| Compound | Space group | experiment | Method | Volume [Å³/atom] |
|---|---|---|---|---|
| Sc₆TiRh₅ | Cmmm | - | DFT (r2SCAN) | 17.1 |
| Bi(AsF₆)F₂ | P2₁/m | - | r2SCAN+rVV10 | 13.6 |
| ScCoPtIn | F-43m | - | DFT (r2SCAN) | 16.6 |
| PdAuSn₆ | C2/m | - | DFT (r2SCAN) | 27.1 |
| La₄CrGa₁₂ | Im-3m | - | DFT (r2SCAN) | 21.1 |
| C₈H₆Br₂O₄ | P2₁/c | volume 11.89 Å³/atom (173 K, diffraction) | r2SCAN+rVV10 | 11.2 |
| TmFe₂Ge₂ | I4/mmm | - | DFT (r2SCAN) | 16.3 |
| PrZnGa | P6₃/mmc | - | DFT (r2SCAN) | 22.4 |